Calculated properties

DFT-r2SCAN gives O4SbTa (Pnna, orthorhombic) an atomic volume of 13.7 A^3/atom. When O4SbTa (Pnna) is measured, the volume is 13.37 Å³/atom (diffraction).